[DFT-PBEsol] MgZn₂Se₃ [I4̄m2]: formation energy per atom = -0.84 eV/atom
[PET-OMat-S (machine-learned potential)] Hg₆SSe₂Te₃ [P1], phosphorus substitutional on tellurium (site 1 of 3), substituted fraction x = 1/9: ΔE_sub = 0.87 eV
[PET-OMat-S (machine-learned potential)] SnSi₃Ge₄C₈ [Fmm2]: formation energy per atom = 0.21 eV/atom
[HISS+SOC] WMoSeTe₃, nanosheet: calculated largest energy gap near the Fermi level = 1.282 eV, calculated electronic gap between occupied and empty levels = 1.282 eV
[DFT-PBEsol] Ir₂BiO₆(112̄0) slab [P3̄1m], 7.9 Å thick film (remark: not the ground state; doubtful): specific surface energy = 1.34 J/m^2
[DFT-PBEsol] Ti2Nb4Ni9 [Cm]: density of electronic states g(E) within roughly 0.4 eV on either side of the Fermi level = 0.959 states/eV per atom, formation energy referenced to the C2/m phases of Ti₂Ni₃ and Nb₂Ni₃ = 0.463 meV/atom
[DFT-r2SCAN] K₂NaGaAs₂, (010)-oriented film, approx. thickness 7 Å, Cs instead of the outermost K: ionization energy = 1.46 eV
[DFT-PBEsol] selenium (Se) [Cmcm], (100) face, 12.4 Å thick film: mean distance to the closest neighbouring atom = 2.453 Å, film thickness measured between the outermost atomic centers = 9.911 Å, minimum atomic pair distance r_min = 2.424 Å
[DFT-r2SCAN] ScPtNiGa [P63mc]: formation energy per atom = -0.86 eV/atom
[vdW-DF2] Ta₃Mo₅ [Cmmm], neutral molybdenum-on-tantalum antisite defect (site 2 of 2), supercell of 32 atoms: density of electronic states g(E) within roughly 0.4 eV on either side of the Fermi level = 0.567 states/eV per atom
[HISS+SOC] copper indium telluride (CuInTe₂) [I4̄2d]: calculated largest energy gap near the Fermi level = 1.213 eV, calculated electronic gap between occupied and empty levels = 1.213 eV [experimental value: band gap 0.95 eV]
[DFT-PBEsol] MgSi₂O₅(001) slab [Cmcm], 9.6 Å thick film: EA = 4.13 eV
[PET-OMat-S (machine-learned potential)] Co₂HfSi₂ [I4/mmm], indium substitutional on silicon, substituted fraction x = 1/10: ΔE_sub = 3.14 eV
[DFT-r2SCAN] Mg3Rh3In [R-3m], Co substituting for Rh, 8.33% Co: lattice constant a = 8.786 Å, cell parameter along the c axis = 5.354 Å, mean dopant-site bond length (CN = 8) = 2.669 Å, per-atom volume change ΔV/V0 = -0.669 %
[SG4] CsHg₂GaSe₄(001) slab [I222], 9.1 Å thick film: EA = 3.59 eV
[HSE06+D3(BJ)] Zr₂PS₂ [R3̄m]: density of electronic states g(E) within roughly 0.2 eV on either side of the Fermi level = 0.314 states/eV per atom
[SevenNet-l3i5 (machine-learned potential)] ZrAu5Ag2 [I4/mmm]: V/N = 18.5 Å³ per atom
[DFT-r2SCAN] SrTiVO5 [C2/c], neutral O vacancy (site 3 of 3), 32-atom cell: density of electronic states g(E) within roughly 0.4 eV on either side of the Fermi level = 0.167 states/eV per atom, spin polarization near EF = 86.21 %, net μ_spin per cell = 6 μB
[HISS] HfSn₂S₃Se₃, lead substitutional on tin (next to 4 S and 2 Se) in a sheet, x_Pb = 16.7%: ionization energy = 7.00 eV
[rVV10] indium sulfide (In₂S₃) [Cm], nanosheet, 2 layers thick (remark: doubtful): ionization energy = 6.59 eV
[DFT-PBEsol] Ca₄PdIn(001) slab [C2/c], 8.4 Å thick film: workfunction = 2.89 eV
[DFT-PBEsol] Ca₂Ni₃GaGe₄ [P4̄m2], neutral nickel-on-germanium antisite defect (site 2 of 3), relative to the pure elements, supercell of 30 atoms: defect formation enthalpy ΔHf = 0.90 eV
[MS0] Zr₂Ti₄MoN₇(001) slab [C2/m], 13.5 Å thick film (remark: doubtful: it includes the strain energy of another functional's geometry): specific surface energy = 1.81 J/m^2
[DFT-PBEsol] V₄C₂PS(112̄0) slab [P6̄m2], 6.1 Å thick film: density of electronic states g(E) within roughly 0.2 eV on either side of the Fermi level = 0.935 states/eV per atom